ordered Mo0.5W0.5O3 (P4/mmm) | PET-OMat-S (machine-learned potential) | average volume per atom: 14.1 Å³/atom
Cu2Ru (Fm-3m) | PBEsol | formation enthalpy: 0.99 eV/atom
Nb3Zr3C4 (P-3m1), at 5 GPa | revTPSS | electronic density of states near the Fermi level (within about 0.2 eV): 0.453 states/eV per atom
Ti2ZrHfO8 (Pmm2), at 7.5 GPa | PBE+U | theoretical minimum direct band gap: 2.954 eV
ordered In0.75Ga0.25Te, sheet, +3% biaxial strain in its plane | LDA | conduction-band effective mass: 0.13 m₀
Ti2Pb2N3F3 (Pmmm) | r2SCAN | theoretical band-gap energy: 0.21 eV
Al2CoFeAs2 (R-3m) | PBE | average volume per atom: 15.0 Å³/atom
TiSnS4 (Pc), +1.2% biaxial strain in the (001) plane | PET-OMat-S (machine-learned potential) (remark: doubtful: it relaxed to a cell whose proportions differ from the given one's by over 8%) | average volume per atom: 21.7 Å³/atom
ordered Ta0.4Nb0.6C (P-6m2) | PBEsol | formation enthalpy: -0.23 eV/atom
TaN (tantalum mononitride) (P-6m2), on the lattice of WN | SevenNet-l3i5 (machine-learned potential) (remark: without LO-TO splitting) | maximum zone-center phonon frequency (no LO-TO splitting): 544 1/cm
PbMgCSe (R3m) | PBEsol | formation enthalpy: 0.60 eV/atom
InI3 (indium triiodide) (P21/c), +3% biaxial strain in the (001) plane | r2SCAN+D3(BJ) | first-shell In bond distance (max.): 2.867 angstrom | εzz (z normal to the (001) plane): -2.994 %
BaHfNCl (R3m) | PBEsol | formation enthalpy: -1.65 eV/atom
WNaO2 (R-3m) | TPSS | electronic density of states near the Fermi level (within about 0.2 eV): 0.215 states/eV per atom | average vF: 7.052 10⁵ m/s
TaNb2AsO10 (Pm), at 8 GPa | PBEsol | hole effective mass (harmonic mean over directions): 1.695 m₀
NbVCSi (R3m) | MACE-MPA-0 (machine-learned potential) | K0: 176 GPa
Ge2Bi2Te5 (Cm) | PET-MAD-S 1.6 (machine-learned potential) | average volume per atom: 33.4 Å³/atom
ordered Ta0.5Nb0.5Ru (P4/mmm) | rSCAN (remark: doubtful) | average vF: 4.076 10⁵ m/s
trigonal elemental selenium | PET-OMat-S (machine-learned potential) | stiffness matrix element C44: 9.35 GPa | Poisson's ratio νH in the Hill approximation: 0.215 [observed: C44 14.9 GPa (hexagonal, single crystal, 300 K), Poisson's ratio 0.27]
Ga2Co3Fe3C (P4mm) | PBEsol | electronic density of states near the Fermi level (within about 0.2 eV): 0.725 states/eV per atom | spin polarisation near the Fermi level: -62.62 % | maximum spin magnetic moment on a single atom: 2.428 μ_B
PtAs2 (platinum diarsenide) (Pa-3) | r2SCAN | K0: 154 GPa [observed: bulk modulus 224 GPa (cubic pyrite, powder, synchrotron X-ray diffraction in diamond anvil cell)]
cubic strontium titanium oxide (Pm-3m), at 20 GPa | PBEsol (remark: doubtful) | hole effective mass (harmonic mean over directions): 1.041 m₀
VPBr, sheet, -1% biaxial strain in its plane | r2SCAN (remark: doubtful) | workfunction: 4.06 eV
C (carbon), sheet, -1% uniaxial strain in its plane, at right angles to a shortest lattice vector | HSE06 (remark: doubtful) | workfunction: 4.25 eV